Simulation summary

compound & space group & case & method & remark & result & measured \\
\hline
C15 ScIr2 & - & - & DFT (r2SCAN) & - & density 14.27 g/cm³; energy relative to competing phases 37 meV/atom; electronic DOS g(EF) 0.59 per eV per atom & - \\
barium molybdenum oxide Ba4Mo5O15 & No. 83 & - & DFT (r2SCAN) & - & largest atomic magnetic moment 0.82 μB; μ0M 0.00 T; modulus of the electron spin polarization P(EF) 0.0 %; ferromagnetic stabilization energy relative to the lowest competing magnetic order -28 meV per magnetic atom & - \\
calcium magnesium gallium nitride CaMg2GaN3 & No. 160 & - & DFT (r2SCAN) & without LO-TO splitting & top zone-centre optical mode 634 cm^-1 & - \\
MoTcCH & No. 160 & - & DFT (r2SCAN) & - & density 9.40 g/cm³; cohesive energy per atom 5.49 eV atom⁻¹; electronic DOS g(EF) 0.327 per eV per atom & - \\
Na2SO4 (sodium sulfate) & No. 5 & - & hybrid DFT (HSE06) & - & cell volume per atom 14 Å³/atom & Na2SO4 (Cmcm): volume 12.57 Å³/atom (diffraction) \\
thallium tin arsenide TlSnAs & No. 156 & - & DFT (r2SCAN) & - & cell volume per atom 29 Å³/atom & - \\
rubidium barium phosphide RbBaP & No. 216 & - & r2SCAN+rVV10 & - & ΔEf -0.8 eV atom⁻¹ & - \\
Ba4BiAsO & No. 107 & - & r2SCAN+rVV10 & - & cell volume per atom 35 Å³/atom & - \\
barium thorium carbide BaTh2C6 & No. 12 & - & vdW-DF3-opt2 & - & density 7.32 g/cm³; energy relative to competing phases 101 meV/atom; electronic DOS g(EF) 0.38 per eV per atom & - \\
L12 NbRh3 & - & - & DFT (r2SCAN) & - & density 11.54 g/cm³; energy relative to competing phases 7 meV/atom; cohesive energy per atom 6.26 eV atom⁻¹; electronic DOS g(EF) 0.50 per eV per atom & - \\
osmium beryllium germanide OsBeGe & No. 43 & - & DFT (r2SCAN) & - & total magnetic moment per atom 0.0 μ_B/atom & - \\
ZrTiRh intermetallic & No. 107 & - & r2SCAN+rVV10 & - & density 7.84 g/cm³; energy relative to competing phases 80 meV/atom; cohesive energy per atom 6.16 eV atom⁻¹; electronic DOS g(EF) 0.61 per eV per atom & - \\
scandium osmium antimonide ScOs2Sb & No. 225 & - & r2SCAN+rVV10 & - & ΔEf -0.2 eV atom⁻¹ & - \\
β-SnSe & Cmcm & - & r2SCAN+rVV10 & without LO-TO splitting & top zone-centre optical mode 170 cm^-1 & - \\
LiNi2Be intermetallic & No. 225 & - & DFT (r2SCAN) & - & density 5.93 g/cm³; cohesive energy per atom 3.81 eV atom⁻¹; electronic DOS g(EF) 0.372 per eV per atom & - \\
molybdenum nickel germanide Mo5NiGe2 & No. 140 & compare: mixture & LDA against the same mixture & - & E(compound) − E(competing-phase mixture) in DFT-LDA 79 meV/atom & - \\
sodium aluminum selenide NaAlSe2 & No. 43 & - & r2SCAN+rVV10 & - & cell volume per atom 25 Å³/atom & NaAlSe2 (C2/c): volume 24.88 Å³/atom (diffraction) \\
Th2Al2C3 & C2/m & - & PBEsol, from the Fermi surface & - & ⟨ħω_p⟩ 2.17 eV & - \\
RbAlAs2 & P42/mnm & - & r2SCAN+rVV10 & - & cell volume per atom 28 Å³/atom & - \\
scandium phosphide Sc3P & No. 62 & wavelength: 633, thickness: 10 & r2SCAN, from the optical spectrum & - & Drude plasma energy ħω_p 1.19 eV & - \\
Hg3V2O8 & P-1 & - & r2SCAN+rVV10 & - & shear modulus of elasticity 22.9 GPa; modulus of elasticity 61.7 GPa & - \\
CuPt-ordered In0.5Ga0.5As & No. 160 & - & hybrid DFT (HSE06) & - & computed minimum direct band gap 0.50 eV & In0.5Ga0.5As (alloy, F-43m): band gap 0.72 eV (polycrystal, 300 K, direct, n = 5e16 to 2.5e18 cm-3, photoconductivity) \\
scheelite-type yttrium orthovanadate & No. 88 & - & DFT (r2SCAN) & - & ε_inf 4.59; lowest optical phonon frequency ω_opt(Γ) 152 cm^-1; max. Gamma-point phonon frequency (incl. LO/TO splitting) 920 cm^-1; mean polar phonon frequency 221 cm^-1 & - \\
ZnInPS & No. 31 & - & DD-r2SCANH with spin-orbit coupling & - & DD-r2SCANH minimum direct gap minus fundamental gap 0.00 eV & - \\
In2O (indium suboxide) & No. 164 & - & hybrid DFT (HSE06) & - & cell volume per atom 21 Å³/atom & - \\
rubidium beryllium fluoride RbBe2F5 & No. 150 & - & r2SCAN+rVV10 & - & computed band gap 8.0 eV & - \\
MgS (magnesium sulfide) & No. 156 & - & r2SCAN, of the electrons alone, at long wavelengths & - & refractive index 1.998; refractive index anisotropy (Δn) 0.014 & MgS (B1, Fm-3m): refractive index 2.271 (at 589 nm) \\
K2Cd2PbAs & P4mm & - & DFT (r2SCAN) & - & ρ(300 K) 34 μΩ cm & - \\
In2TaBrF6 & No. 147 & - & r2SCAN+rVV10 & - & computed Kane parameter Ep for the transition across the lowest direct bandgap 1.17 eV & - \\
niobium vanadium telluride Nb5VTe4 & No. 123 & - & r2SCAN+rVV10 & - & cell volume per atom 22 Å³/atom & - \\
manganese palladium arsenide MnPd2As & No. 225 & - & DFT (r2SCAN) & - & largest atomic magnetic moment 4.18 μB; μ0M 0.84 T; modulus of the electron spin polarization P(EF) 5 %; ferromagnetic stabilization energy relative to the lowest competing magnetic order 41 meV per magnetic atom & - \\
beta-lead phosphate & No. 166 & - & r2SCAN+rVV10 & - & ΔEf -2.1 eV atom⁻¹ & Pb3(PO4)2 (hexagonal): formation enthalpy -2595.3 kJ/mol (298 K) \\